First-principles data

compound & symmetry & case & functional & remark & result & expt. \\
\hline
trigonal Nb$_{2}$S$_{3}$Se & No. 156 & - & DFT (PBE) & doubtful: it includes the strain energy of another functional's geometry & formation energy -1.00 eV per atom & - \\
trigonal TiMoSTe$_{3}$ & No. 156 & fixed WMoSTe$_{3}$ cell & PW91 & - & density of states within about 0.2 eV of the Fermi level 0.418 states/eV per atom & - \\
monoclinic SnGe$_{3}$SeTe$_{3}$ & No. 8 & +1% (001) biaxial strain & DFT (PBE) & - & hole mass (harmonic mean over directions) 0.261 m_e; energy relative to the unstrained cell 1.414 meV/atom; mean in-plane stress, positive in tension 0.844 GPa & - \\
rhombohedral Ge$_{2}$BiSb$_{3}$S$_{8}$ & No. 160 & - & TPSS & doubtful: it includes the strain energy of another functional's geometry & formation energy -0.22 eV per atom & - \\
cubic CaPt$_{2}$Cd & No. 225 & - & r2SCAN meta-GGA & - & theoretical band gap 0.00 eV & - \\
monoclinic Ga$_{2}$PAs & No. 8 & - & GFN1-xTB (tight binding) & - & elastic Debye temperature 318.8 K & - \\
rhombohedral Sn$_{3}$SiO$_{8}$ & No. 148 & +2.4% (0001) biaxial strain & revPBE & - & electron effective mass 0.16 electron masses & - \\
zinc-blende SiGe & - & +0.75% (001) biaxial strain & Tersoff (force field) & without LO-TO splitting & highest zone-center phonon 445 cm⁻¹ & Si0.5Ge0.5 (diamond-type random alloy, Fd-3m): highest zone-centre phonon 490 cm⁻¹ (film, 300 K, Raman scattering) \\
Ru & - & +2% biaxial strain parallel to (0001), zero out-of-plane strain & DFT (PBEsol) & - & lowest optical phonon at the zone centre (negative if imaginary) 198.5 cm⁻¹ & - \\
α-MoSi$_{2}$ & No. 139 & uniaxial strain ε = +0.8% along [110] & DFT (PBE) & - & density of states within about 0.2 eV of the Fermi level 0.085 states/eV per atom; energy relative to the unstrained cell 1.078 meV/atom; uniaxial stress, positive in tension 3.285 GPa & - \\
monoclinic InGaN$_{2}$ & No. 8 & - & DFT (PBEsol) & without LO-TO splitting & highest zone-center phonon 666 cm⁻¹ & - \\
orthorhombic HfTa$_{2}$NbSi$_{4}$ & No. 25 & - & DFT (PBEsol) & - & density of states within about 0.2 eV of the Fermi level 0.466 states/eV per atom & - \\
NbVN2 & Pmmn & - & DFT (PBEsol) & - & density 7.586 g/cm³; mean distance to the nearest neighbour 2.102 Å & - \\
monoclinic InGa$_{2}$AlSb$_{4}$ & No. 8 & - & r2SCAN meta-GGA & - & electron effective mass 0.06 electron masses & - \\
tetragonal Ti$_{2}$Mo$_{2}$CN & No. 119 & - & PET-OMat-S (machine-learned potential) & - & formation energy -0.62 eV per atom & - \\
InN & - & +1.5% biaxial strain parallel to (0001), zero out-of-plane strain & r2SCAN meta-GGA & doubtful: so small a gap may close between the k-points & theoretical band gap 0.02 eV & unstrained InN (P63mc): band gap 0.71 eV (10 K) \\
cubic Ba$_{4}$Sn$_{3}$PbO$_{12}$ & No. 229 & - & DFT-LDA & doubtful: it includes the strain energy of another functional's geometry & formation energy -2.44 eV per atom & - \\
InGaAl2P4 & P-42m & -3.6% uniaxial strain along [001] & PET-OMAD-S (machine-learned potential) & - & energy relative to the unstrained cell 5.559 meV/atom; uniaxial stress, positive in tension -2.250 GPa & - \\
cubic perovskite YAlO$_{3}$ & No. 221 & - & MACE-MPA-0+D3(BJ) (machine-learned potential) & - & bulk modulus 203 GPa & YAlO3 (Pnma): bulk modulus 204 GPa (room-temperature measured value quoted from Poirier) \\
Sn2GePb & Pm & - & PET-OMAD-S (machine-learned potential) & - & volume 33.2 Å³ per atom & - \\
Nb2Se2STe & - & sheet, +1% uniaxial strain in its plane, at right angles to a shortest lattice vector & DFT (PBE) & doubtful & work function 5.23 eV & - \\
monoclinic SbGa$_{2}$AlN$_{4}$ & No. 6 & - & DFT (PBEsol) & - & density of states within about 0.2 eV of the Fermi level 0.067 states/eV per atom & - \\
rock-salt RbCl & - & - & B3LYP & - & theoretical band gap 6.63 eV & band gap 8.3 eV \\
trigonal Li$_{2}$SnN$_{2}$ & No. 164 & - & DFT (PBEsol) & - & theoretical band gap 2.05 eV & - \\